Computed values

## SrMg2O3 (Immm, orthorhombic)
r2SCAN0 results
magnetic moment: 0.0 Bohr magnetons per atom

## Cu3BS4 (I-42m, tetragonal)
r²SCAN results
formation energy per atom: -0.4 eV per atom

## CsAgSiTe3 (P213, cubic), temperature: 300
r2SCAN+rVV10 results
r2SCAN Boltzmann-transport lattice thermal conductivity κl along the best-conducting direction at 300 K: 0.20 W/m·K
κL (avg., isotopically pure, 300 K, r2SCAN-BTE): 0.20 W/m·K
four-phonon scattering rate of heat-carrying phonons normalized to their total rate at 300 K (Boltzmann equation, r2SCAN functional): 13.8 %
phonon MFP at 50% of cumulative κL at 300 K from the Boltzmann transport equation with r2SCAN: 13.2 nm
lattice thermal conductivity along the a axis at 300 K from the Boltzmann transport equation with r2SCAN: 0.20 W/m·K
lattice thermal conductivity along the b axis at 300 K (BTE, r2SCAN): 0.20 W/m·K

## SrRu2O6 (P-31m, trigonal)
HSE06 results
calculated smallest valence-to-conduction band separation at the same k-point: 2.48 eV
calculated band gap in the presence of spin-orbit coupling: 2.32 eV
measured: band gap 0.4 eV (single crystal, 10 K, Ru L3 RIXS)

## LiIr2SnGe2 (P63/mmc, hexagonal)
PBEsol results
volume per atom: 16 Å³ per atom

## BeIrSbS2 (Pca21, orthorhombic)
r2SCAN+rVV10 results
formation energy per atom: -0.8 eV per atom

## (B2P3H12)(BF4) (P1, triclinic)
HSE06 results
calculated band gap: 7.2 eV

## GeSiB5 (C2, monoclinic)
G0W0@r2SCAN results
calculated difference between the direct and fundamental G0W0 band gaps without excitonic effects: 0.69 eV

## PNS (P212121), (001) surface
r2SCAN+D4 results
surface energy γ: 0.6 J/m^2

## Ca2Pd6B (Fm-3m, cubic)
phonons alone in r2SCAN, at 300 K results
electronic mean free path ℓ at T = 300 K calculated with r²SCAN: 29.3 nm

## cubic perovskite SrHfO3
r2SCANh results
calculated smallest valence-to-conduction band separation at the same k-point: 5.47 eV
calculated band gap in the presence of spin-orbit coupling: 5.14 eV
density: 7.50 g/cm^3
energy relative to competing phases: 39 meV/atom
measured: band gap 6.1 eV (cubic perovskite); SrHfO3 (Pnma): band gap 6.1 eV (film, spectroscopic ellipsometry); SrHfO3 (perovskite): density 7.74 g/cm³ (from unit-cell volume)

## SrC6 (P63/mmc, hexagonal)
r²SCAN results
volume per atom: 11 Å³ per atom

## MoO3 (Pc, monoclinic)
r²SCAN results
formation energy per atom: -2.1 eV per atom
measured: MoO3 (orthorhombic, Pnma): formation enthalpy -745 kJ/mol, or -1.93 eV/atom (298 K)

## MgGe3Te4 (R-3m, rhombohedral)
r2SCAN+rVV10 results
density: 5.93 g/cm^3
energy relative to competing phases: 65 meV/atom
energy of cohesion: 3.25 eV per atom

## Y5C18P4 (P-3m1, trigonal)
r2SCAN+rVV10 results
magnetic moment: 0.0 Bohr magnetons per atom

## TiOs2Zn (Fm-3m)
r²SCAN results
volume per atom: 14 Å³ per atom